Computed values

Formula; Space group; System; measured; Theory; Result
Lu2Te4O11; C2/c, monoclinic; -; -; HSE06, of the electrons alone, at long wavelengths; "birefringence 0.275; optical refractive index 2.039"
Ta2WRu; Fm-3m, cubic; -; -; DFT (r2SCAN); "density 16.56 g/cm³; decomposition energy (negative if stable) -17 meV per atom; cohesive energy (E_coh) 7.87 eV per atom; total DOS at the Fermi energy 0.25 per eV per atom"
Mg16HfSn7Ge8P32; I-4, tetragonal; (102) slab; -; DFT (r2SCAN); surface energy σ 0.8 J m-2
La3Co2Ga3; C2/m, monoclinic; -; -; DFT (r2SCAN); ΔE_f -0.5 eV per atom
Gd2Zn; I4/mmm, tetragonal; (103) slab; -; DFT (r2SCAN); work function 3.4 eV
CdZn3Se4; P-43m, cubic; -; CdZn3Se4 (alloy, F-43m): band gap 2.46 eV (film, 15 K, photoluminescence); G0W0 with spin-orbit coupling; theoretical band gap E_g 2.3 eV
Ca3IrSn3; C2/m, monoclinic; -; -; DFT (r2SCAN); lowest E_f (antisite pair) 1.53 eV
La3Ni4P4O2; I4/mmm, tetragonal; -; -; DFT (r2SCAN); "G-modulus 51 GPa; modulus of elasticity 133 GPa"
FePd6Bi; Fm-3m; (100) surface; -; DFT (r2SCAN); surface energy σ 1.4 J m-2
Ag3InGa2Se6; I-4; neutral Ag vacancy, Ag-rich; -; r2SCAN+rVV10; formation energy 0.6 eV
Cu2HgSnTeSe3; Cm; -; -; hybrid DFT (HSE06); "theoretical smallest direct band-gap energy E_g,dir 0.26 eV; theoretical band-gap energy (incl. SOC) 0.17 eV"
Sr2Sc2Sn2O; I4/mmm; -; -; r2SCAN+rVV10; average volume per atom 25 Å^3/atom